PET-OMAD-S (machine-learned potential) run on Ga2Al2SbAs3 (space group P-4m2) (remark: without LO-TO splitting) finished: top optical phonon = 355 cm-1
MACE-MPA-0 (machine-learned potential) run on Ti2N2O (space group Cmc2_1, orthorhombic) (remark: without LO-TO splitting) finished: top optical phonon = 743 cm-1
PET-MAD-S 1.6 (machine-learned potential) run on SrHfAs6 (space group Cm, monoclinic) (remark: without LO-TO splitting) finished: top optical phonon = 258 cm-1
PBE run on wurtzite magnesium telluride (space group P6_3mc, hexagonal), pressure: 6 GPa (remark: without LO-TO splitting) finished: top optical phonon = 299 cm-1
PET-OMAD-S (machine-learned potential) run on ScNbTe2 (space group P-3m1, trigonal) (remark: without LO-TO splitting) finished: top optical phonon = 231 cm-1
PBE run on ordered Na0.25Li0.75H (space group Pmmm, orthorhombic) (remark: without LO-TO splitting) finished: top optical phonon = 1129 cm-1
PET-OMAD-S (machine-learned potential) run on InGaAl2P4 (space group R3m), -3% biaxial strain in the (0001) plane (remark: without LO-TO splitting) finished: top optical phonon = 465 cm-1
PBE run on B2 TaRu (space group Pm-3m, cubic) (remark: without LO-TO splitting) finished: top optical phonon = 136 cm-1
r2SCAN+rVV10 run on half-Heusler YNiBi, +1.5% (001) biaxial strain (remark: without LO-TO splitting) finished: top optical phonon = 182 cm-1
PBE+D3(BJ) run on SnGeS2Se2 (space group Pm), +0.8% uniaxial strain along [001] (remark: without LO-TO splitting) finished: top optical phonon = 326 cm-1
PET-MAD-S 1.6 (machine-learned potential) run on strontium nitride fluoride (space group R-3m, rhombohedral) (remark: without LO-TO splitting) finished: top optical phonon = 428 cm-1
MACE-MPA-0+D3(BJ) (machine-learned potential) run on Sc2GeSiO7 (space group Cm) (remark: without LO-TO splitting) finished: top optical phonon = 1028 cm-1
PBEsol run on ordered Sn0.25Ge0.75 (space group P-3m1, trigonal), -1.6% (0001) biaxial strain (remark: without LO-TO splitting) finished: top optical phonon = 275 cm-1
GFN1-xTB (tight binding) run on GeBi2Te4 (space group R-3m, rhombohedral) (remark: without LO-TO splitting) finished: top optical phonon = 181 cm-1; vs measured: highest zone-centre phonon 152 cm⁻¹ (single crystal, 300 K, Raman scattering)
PET-OMAD-S (machine-learned potential) run on ordered Ta0.6Nb0.4C (space group C2/m, monoclinic) (remark: without LO-TO splitting) finished: top optical phonon = 666 cm-1
PET-OMAD-S (machine-learned potential) run on Hg2PbP2 (space group Cmcm, orthorhombic) (remark: without LO-TO splitting) finished: top optical phonon = 465 cm-1
rigid-ion Morse (force field) run on BaSrO2 (space group R-3m) (remark: without LO-TO splitting) finished: top optical phonon = 437 cm-1
r2SCAN run on molybdenum mononitride (space group P6_3/mmc, hexagonal), -1.6% (0001) biaxial strain (remark: without LO-TO splitting) finished: top optical phonon = 628 cm-1
PBEsol run on Ti3Sn (space group Fm-3m, cubic) (remark: without LO-TO splitting) finished: top optical phonon = 249 cm-1
PET-MAD-S 1.6 (machine-learned potential) run on ScZn3B (space group Pm-3m, cubic) (remark: without LO-TO splitting) finished: top optical phonon = 507 cm-1
SevenNet-0 (machine-learned potential) run on La2RuCoO6 (space group Fm-3m, cubic) (remark: without LO-TO splitting) finished: top optical phonon = 627 cm-1
vdW-DF-cx run on alpha-magnesium metal (remark: without LO-TO splitting) finished: top optical phonon = 268 cm-1; vs measured: highest zone-centre phonon 7.23 THz (hcp, 290 K, Γ3+ mode, from force-constant fit to measured phonon data)
PBEsol run on ZrCr2N3 (space group I4/mmm, tetragonal) (remark: not the ground state; without LO-TO splitting) finished: top optical phonon = 631 cm-1
GFN1-xTB (tight binding) run on Ga5AlAs6 (space group Cm, monoclinic) (remark: without LO-TO splitting) finished: top optical phonon = 322 cm-1
PET-MAD-S 1.6 (machine-learned potential) run on Cs2FBr (space group P4/mmm, tetragonal) (remark: without LO-TO splitting) finished: top optical phonon = 153 cm-1
rVV10 run on ordered AlAs0.5Sb0.5 (space group R3m, rhombohedral) (remark: without LO-TO splitting) finished: top optical phonon = 340 cm-1
PET-OMat-S (machine-learned potential) run on Ba2Pd4PAs3 (space group P4mm, tetragonal) (remark: without LO-TO splitting) finished: top optical phonon = 269 cm-1
PET-OMAD-S (machine-learned potential) run on PbHgS2 (space group I4/mcm, tetragonal) (remark: without LO-TO splitting) finished: top optical phonon = 258 cm-1
MACE-MPA-0 (machine-learned potential) run on W2MoSi6 (space group C222), +2.4% biaxial strain in the (100) plane (remark: without LO-TO splitting) finished: top optical phonon = 381 cm-1
PET-OMat-S (machine-learned potential) run on rock-salt vanadium monocarbide, +1% (001) biaxial strain (remark: without LO-TO splitting) finished: top optical phonon = 571 cm-1
PET-OMat-S (machine-learned potential) run on Ta3Cu (space group Pm-3m, cubic) (remark: without LO-TO splitting) finished: top optical phonon = 190 cm-1
PBE run on low cristobalite (silicon dioxide), uniaxial strain ε = +1% along [110] (remark: without LO-TO splitting) finished: top optical phonon = 1175 cm-1; vs measured: unstrained SiO2 (P41212): highest zone-centre phonon 1196 cm⁻¹ (powder, infrared spectroscopy)